- CaS (P6<sub>3</sub>/mmc, no. 194), -0.5% [11-20] uniaxial strain: DD-PBE0 calculated E<sub>g</sub> 3.98 eV; vs expt.: unstrained CaS (Fm-3m): band gap 4.4 eV
- NiCuIn (Amm2): OFR2 cell volume per atom 15.8 Å³ per atom
- Ag<sub>2</sub>S<sub>4</sub>SiZn (I-4, no. 82): DFT-LDA cell volume per atom 19.6 Å³ per atom
- MgS<sub>6</sub>Sr<sub>5</sub> (C2/m, no. 12): SevenNet-0 (machine-learned potential) (remark: without LO-TO splitting) highest Γ-point phonon frequency 255 cm^-1
- N<sub>2</sub>SiZn (R3m, no. 160): rev-vdW-DF2 hole effective mass (harmonic mean over directions) 0.556 m0, Voigt–Reuss–Hill shear modulus 91.55 GPa, Young's modulus (Voigt–Reuss–Hill average) 233.8 GPa, elastic stiffness constant C<sub>11</sub> 322.7 GPa, elastic stiffness constant C<sub>12</sub> 112.7 GPa
- AgPSr (P-6m2, no. 187): SevenNet-0 (machine-learned potential) minimum optical phonon frequency ω<sub>min</sub> at the Γ point (imaginary modes negative) 90.09 cm^-1
- Al<sub>2</sub>N<sub>5</sub>Sc<sub>3</sub> (R-3m, no. 166), (0001) plane strained biaxially by +3%, remaining dimensions unchanged: DFT-LDA calculated E<sub>g</sub> 0.39 eV
- Ga<sub>2</sub>S<sub>2</sub>Se (I4<sub>1</sub>md, no. 109): r2SCAN meta-GGA (remark: doubtful: two programs disagree under PBEsol) average nearest-neighbor distance ⟨d<sub>NN</sub>⟩ 2.302 angstrom
- GeNi<sub>2</sub>Zn<sub>2</sub> (P-3m1, no. 164): r2SCAN meta-GGA unit-cell parameter a 3.946 angstrom, unit cell dimension c 4.984 angstrom, calculated density 7.927 g/cm3, average nearest-neighbor distance ⟨d<sub>NN</sub>⟩ 2.411 angstrom
- SrHgIn2Ge (I4mm), -2.4% biaxial strain in the (110) plane, other dimensions held: HSE06 hybrid DFT calculated E<sub>g</sub> 0.00 eV
- Se<sub>2</sub>V (R3m, no. 160): BEEF-vdW cell volume per atom 22.3 Å³ per atom
- Hf<sub>2</sub>Mo<sub>3</sub>Nb<sub>6</sub>Zr (Cmmm, no. 65): BEEF-vdW mean density of states in a window of roughly ±0.4 eV centred on E<sub>F</sub> 1.216 states/eV per atom
- Ge<sub>2</sub>HfO<sub>8</sub>Si (Cmm2, no. 35): DFT (PBEsol) hole effective mass (harmonic mean over directions) 1.605 m0, Voigt–Reuss–Hill shear modulus 130.5 GPa, Young's modulus (Voigt–Reuss–Hill average) 330.8 GPa, Poisson's ratio ν<sub>H</sub> in the Hill approximation 0.268, polycrystalline longitudinal sound velocity 7.788 km/s
- PPdSr (I4<sub>1</sub>md, no. 109), -1.5% [100] uniaxial strain: r2SCAN meta-GGA minimum optical phonon frequency ω<sub>min</sub> at the Γ point (imaginary modes negative) 101.5 cm^-1
- CaO (P6<sub>3</sub>/mmc, no. 194): DFT (PBEsol) cell volume per atom 13.6 Å³ per atom; vs expt.: CaO (Fm-3m): volume 13.91 Å³/atom (diffraction)
- Ti4NbWAl6 (C2/m): MS-PBEl cell volume per atom 16.1 Å³ per atom
- BaBiBO4 (C2/m): r2SCAN meta-GGA static ε<sub>r</sub> 16.7
- Cs2Rb2AuBr3 (Cmmm): r2SCAN+D4 (remark: doubtful) electron effective mass 1.01 m0
- HRhSe2 (Pmn21, orthorhombic): HSE06+D3(BJ) cell volume per atom 17.1 Å³ per atom
- AgInSe<sub>2</sub> (P2/m, no. 10): DFT-LDA mean density of states in a window of roughly ±0.2 eV centred on E<sub>F</sub> 0.139 states/eV per atom
- As<sub>4</sub>Cd<sub>2</sub>SiSn (I-42m, no. 121): HSE06 hybrid DFT bulk modulus B<sub>0</sub> 61 GPa
- BaRb<sub>2</sub>Sn<sub>2</sub>Te<sub>4</sub> (C2/m, no. 12): MACE-MPA-0 (machine-learned potential) minimum optical phonon frequency ω<sub>min</sub> at the Γ point (imaginary modes negative) 29.48 cm^-1
- SnPbSe2 (P63mc): HSE06 hybrid DFT calculated E<sub>g</sub> 0.82 eV
- Na2HgSnCl6 (R3): r2SCANh calculated smallest valence-to-conduction band gap at the same k-point 2.880 eV
- H<sub>2</sub>SeSr<sub>2</sub> (I4/mmm, no. 139): PET-MAD-S 1.6+D3(BJ) (machine-learned potential) (remark: without LO-TO splitting) highest Γ-point phonon frequency 981 cm^-1
- Ba2AuO2Br (R-3m): r2SCAN meta-GGA minimum optical phonon frequency ω<sub>min</sub> at the Γ point (imaginary modes negative) 42.66 cm^-1, lattice thermal conductivity at 300 K, averaged over x, y and z 2.946 W m-1 K-1, κ<sub>L</sub> perpendicular to c at 300 K 3.166 W m-1 K-1, κ<sub>ph</sub> ∥ c at 300 K 2.505 W m-1 K-1, average lattice thermal conductivity of the isotopically pure crystal at 300 K 2.958 W m-1 K-1
- BeHg<sub>3</sub>S<sub>2</sub>Se<sub>2</sub> (Fmm2, no. 42), +1% (001) biaxial strain: r2SCAN meta-GGA cell volume per atom 24.2 Å³ per atom
- S<sub>6</sub>Sn<sub>2</sub>Ti (C2/m, no. 12): rVV10 bulk modulus B<sub>0</sub> 37 GPa
- Pb3As4 (P-43m): DFT (PBEsol) formation enthalpy 0.24 eV per atom
- MgHg3O4 (P-43m): MACE-MPA-0 (machine-learned potential) cell volume per atom 16.8 Å³ per atom
- AgAuMgY (F-43m, no. 216): r2SCAN meta-GGA cell volume per atom 20.7 Å³ per atom
- Ag<sub>6</sub>F<sub>8</sub>Sr (R-3, no. 148): DFT-LDA calculated E<sub>g</sub> 0.61 eV